AuCuBr₂ (space group P-4m2, #115) was studied in PBE+D4 (remark: without LO-TO splitting), where its maximum zone-center phonon frequency (no LO-TO splitting) equals 159 cm-1.
In experiments on unstrained CoSi (B20 cubic, P213), the highest zone-centre phonon is 423.4 cm⁻¹ (single crystal, 40 K, inelastic neutron scattering). B20 CoSi (space group P2₁3, #198) (+3.6% biaxial strain in the (001) plane, other dimensions held) was studied in MACE-MPA-0 (machine-learned potential) (remark: without LO-TO splitting), where its maximum zone-center phonon frequency (no LO-TO splitting) equals 369 cm-1.
Within PET-OMat-S (machine-learned potential), IrRhAl₂ (space group P4/mmm, #123) (+1% biaxial strain in the (001) plane) (remark: without LO-TO splitting) is found to have a maximum zone-center phonon frequency (no LO-TO splitting) of 399 cm-1.
Within SevenNet-l3i5 (machine-learned potential), Cd2Cu2S3Se (space group Cm) (remark: without LO-TO splitting) is found to have a maximum zone-center phonon frequency (no LO-TO splitting) of 288 cm-1.
Within rigid-ion Morse (force field), SnSiO₄ (space group R-3m, #166) (remark: without LO-TO splitting) is found to have a maximum zone-center phonon frequency (no LO-TO splitting) of 1100 cm-1.
In experiments on unstrained WS2 (P63/mmc), the highest zone-centre phonon is 438.3 cm⁻¹ (powder, 300 K, infrared reflectance). WS2 (space group P63/mmc) (+1.2% biaxial strain in the (0001) plane) was studied in GFN1-xTB (tight binding) (remark: without LO-TO splitting), where its maximum zone-center phonon frequency (no LO-TO splitting) equals 442 cm-1.
Within GFN1-xTB (tight binding), GeSi₇ (space group Amm2, #38) (at 3 GPa) (remark: without LO-TO splitting) is found to have a maximum zone-center phonon frequency (no LO-TO splitting) of 469 cm-1.
Within MACE-MPA-0 (machine-learned potential), SiGeO2S2 (space group Cmmm) (remark: without LO-TO splitting) is found to have a maximum zone-center phonon frequency (no LO-TO splitting) of 751 cm-1.
Within PET-OMat-S (machine-learned potential), B₃NPAs (space group P3m1, #156) (remark: without LO-TO splitting) is found to have a maximum zone-center phonon frequency (no LO-TO splitting) of 937 cm-1.
orthorhombic CrB was studied in DFT-LDA (remark: without LO-TO splitting), where its maximum zone-center phonon frequency (no LO-TO splitting) equals 853 cm-1.
Within DFT (PBEsol), TiSi (space group Cmmm, #65) (-1% uniaxial strain along [001]) (remark: without LO-TO splitting) is found to have a maximum zone-center phonon frequency (no LO-TO splitting) of 372 cm-1.
In₃BP₂As₂ (space group Pmm2, #25) was studied in DFT-LDA (remark: without LO-TO splitting), where its maximum zone-center phonon frequency (no LO-TO splitting) equals 591 cm-1.
Within DFT (PBE), InPS₄ (space group I-4, #82) (+1% uniaxial strain along [100]) (remark: without LO-TO splitting) is found to have a maximum zone-center phonon frequency (no LO-TO splitting) of 526 cm-1.
Within DFT (r2SCAN), AgIn (space group C2/m, #12) (remark: without LO-TO splitting) is found to have a maximum zone-center phonon frequency (no LO-TO splitting) of 157 cm-1.
Within SevenNet-l3i5 (machine-learned potential), HfZrTi₂N₄ (space group C2/m, #12) (remark: without LO-TO splitting) is found to have a maximum zone-center phonon frequency (no LO-TO splitting) of 536 cm-1.
Within MACE-MPA-0 (machine-learned potential), InGa₂AlS₆ (space group R3, #146) (remark: without LO-TO splitting) is found to have a maximum zone-center phonon frequency (no LO-TO splitting) of 336 cm-1.
Measurements on NbAs (I41md) find a highest zone-centre phonon of 268 cm⁻¹ (at room temperature, by Raman spectroscopy, on a single crystal). Within DFT (PBEsol), NbAs (space group I4₁md, #109) (+1.2% biaxial strain in the (001) plane) (remark: without LO-TO splitting) is found to have a maximum zone-center phonon frequency (no LO-TO splitting) of 264 cm-1.
Within MACE-MPA-0 (machine-learned potential), TiSiO₄ (space group C2, #5) (remark: without LO-TO splitting) is found to have a maximum zone-center phonon frequency (no LO-TO splitting) of 1099 cm-1.
KLaTi₂O₆ (space group I-42m, #121) was studied in DFT (PBEsol) (remark: without LO-TO splitting), where its maximum zone-center phonon frequency (no LO-TO splitting) equals 799 cm-1.
Within MACE-MPA-0 (machine-learned potential), a two-dimensional (2D) nanosheet of BiSbSeTe₂ (remark: without LO-TO splitting) is found to have a maximum zone-center phonon frequency (no LO-TO splitting) of 191 cm-1.
Experimentally, unstrained Sr2TiO4 (I4/mmm) has a highest zone-centre phonon of 578 cm⁻¹ (powder, Raman). Within DFT (PBE), Ruddlesden-Popper Sr2TiO4 (space group I4/mmm) (+1% biaxial strain in the (110) plane) (remark: without LO-TO splitting) is found to have a maximum zone-center phonon frequency (no LO-TO splitting) of 521 cm-1.
Within MACE-MPA-0 (machine-learned potential), K₂LaNdO₄ (space group I-4m2, #119) (remark: without LO-TO splitting) is found to have a maximum zone-center phonon frequency (no LO-TO splitting) of 399 cm-1.
LiBTe2 (space group R3m) was studied in MACE-MPA-0 (machine-learned potential) (remark: without LO-TO splitting), where its maximum zone-center phonon frequency (no LO-TO splitting) equals 545 cm-1.
HgGaS2Cl (space group P2/m) was studied in MACE-MPA-0 (machine-learned potential) (remark: without LO-TO splitting), where its maximum zone-center phonon frequency (no LO-TO splitting) equals 354 cm-1.